Calculated properties

Compound  Space group  Case  Functional  Remark  Result  observed
m-zirconia  -  +1.5% uniaxial strain along [010]  PBEsol  -  maximum distance from Zr to its first-shell neighbors 2.259 Å; mean transverse strain ε_trans -0.696 %  -
Bi2Te2S  -  2D sheet, +3.6% uniaxial strain along a shortest lattice vector  HSE06  -  calculated min. direct gap 1.494 eV  -
Si3CGe2  P3m1  +2.25% biaxial strain in the (0001) plane  SCAN  -  total energy per atom referenced to zero strain 11.62 meV per atom; average in-plane normal stress (+ tensile, − compressive) 4.724 GPa  -
CsCl-type TiZn  -  +0.8% biaxial strain in the (001) plane  WC  -  total energy per atom referenced to zero strain 0.537 meV per atom; average in-plane normal stress (+ tensile, − compressive) 0.777 GPa  -
MgZnTi2O6  Cm  -  PBEsol  -  effective mass of electrons 1.51 m_e  -
cubic boron phosphide  -  -  revPBE  -  hole effective mass m_h* harmonically averaged over directions 0.285 m_e  -
InS (indium monosulfide)  Pnma  -  r²SCAN  -  density of states within about 0.2 eV of the Fermi energy 0.190 states/eV per atom; E − E(Pnnm) 116.7 meV per atom  -
Sr2VSbO6  P4/mmm  -  PET-OMat-S (machine-learned potential)  without LO-TO splitting  highest-frequency Γ mode without LO–TO splitting 721 1/cm  -
fluorite-type LaH2  Fm-3m  -  r²SCAN  without LO-TO splitting  highest-frequency Γ mode without LO–TO splitting 963 1/cm  -
ZrSnS3Se  P3m1  +0.75% uniaxial strain along [1-100]  HSE06@PBE  -  calculated band gap 1.18 eV  -
NbMo2CrN4  P2/m  -  PET-OMat-S (machine-learned potential)  -  formation enthalpy -0.58 eV atom⁻¹  -
CdAg6Cl8  Fm-3m  -  HSE06@PBE  -  calculated min. direct gap 2.536 eV  -
2H-gallium phosphide  -  +0.5% uniaxial strain along [11-20]  PBEsol  -  mean transverse strain ε_trans -0.105 %  -
CdHgSe2  P-4m2  -  WC  without LO-TO splitting  highest-frequency Γ mode without LO–TO splitting 188 1/cm  -
Ga4TeSeS2  P3m1  -  rSCAN  doubtful: it includes the strain energy of another functional's geometry  formation enthalpy -0.62 eV atom⁻¹  -
In3GaTeSe3  P3m1  -2% uniaxial strain along [0001]  PBE+D3(BJ)  -  calculated min. direct gap 0.199 eV  -
Ta3NbN4O4  Cm  -  r²SCAN  doubtful  effective mass of electrons 1.46 m_e  -
ordered W0.5Mo0.5Si2  P2  +1.5% biaxial strain in the (100) plane, other dimensions held  PBEsol  -  average distance from each atom to its closest neighbor 2.587 Å; distance from tungsten to the closest atom in its first coordination shell 2.600 Å; maximum distance from W to its first-shell neighbors 2.681 Å  -
Cd4SiS6  Cc  +1.5% shear strain between [010] and [001]  PBE+D4  -  effective mass of electrons 0.19 m_e  -
ordered InP0.5Sb0.5  P3m1  -  WC  -  formation enthalpy -0.07 eV atom⁻¹  -
HfSnS4  Cmmm  -0.8% biaxial strain in the (001) plane  MACE-MPA-0 (machine-learned potential)  -  average volume per atom 22.8 Å3/atom  -
HfSSe  -  sheet, +1.6% biaxial strain in its plane  PBEsol  -  total energy per atom referenced to zero strain 5.319 meV per atom; average in-plane stress σ_2D (+ tensile, − compressive) 1.380 N/m  -
Mg4HgO5  Immm  -  SevenNet-l3i5+D3(BJ) (machine-learned potential)  -  lowest optical-branch frequency at the BZ center (negative for an imaginary mode) -79.66 1/cm  -
InAlAsSb  R3m  -2.4% biaxial strain in the (0001) plane  PET-OMAD-S (machine-learned potential)  -  average volume per atom 27.6 Å3/atom  -
Ge3NbO8  P-4m2  -  PBEsol  -  mass density 5.989 g/cm^3; average distance from each atom to its closest neighbor 1.881 Å; unit-cell edge length a 3.359 Å; c-axis lattice parameter 10.78 Å; Ge-site bond length averaged over the 4 nearest neighbours 1.888 Å  -
Mg2Zn3S4Se  R3m  -  PBE  -  unit-cell edge length a 3.952 Å; c-axis lattice parameter 48.68 Å; mass density 3.420 g/cm^3; average distance from each atom to its closest neighbor 2.399 Å  -
RhCoCuAl  F-43m  -  PBEsol  -  formation enthalpy -0.32 eV atom⁻¹  -
WZ aluminum arsenide  -  -  r²SCAN  -  Voigt–Reuss–Hill shear modulus 44.00 GPa; E_Hill 110.8 GPa; single-crystal elastic constant C11 141.2 GPa; single-crystal elastic constant C12 51.53 GPa; single-crystal elastic constant C13 35.47 GPa  AlAs (F-43m): shear modulus = 42.4 GPa, Young's modulus = 116 GPa
rock-salt lead telluride  Fm-3m  -0.5% biaxial strain in the (110) plane  rev-vdW-DF2  -  average volume per atom 35.7 Å3/atom  unstrained PbTe (Fm-3m): volume = 33.61 Å³/atom (298 K, diffraction)
Ti3Ta3Al2C4  P-3m1  -0.8% biaxial strain in the (11-20) plane  PBE  -  average volume per atom 13.0 Å3/atom  -
SrHg  Pm-3m  -  PBE  -  bulk elastic modulus 28 GPa  -
Pb2ZrTiO6 (PZT 50/50)  Pmm2  -  MACE-MPA-0 (machine-learned potential)  doubtful: it relaxed to a cell whose proportions differ from the given one's by over 8%  Voigt–Reuss–Hill shear modulus 24.03 GPa; E_Hill 64.02 GPa; VRH Poisson's ratio 0.332; longitudinal wave velocity of the polycrystalline aggregate 3.614 km s⁻¹; transverse acoustic velocity v_T in polycrystalline form 1.811 km s⁻¹; elastic Debye temperature θ_D 246.8 K  PbZr0.5Ti0.5O3 (alloy): shear modulus = 30 GPa (ceramic, sample possibly porous)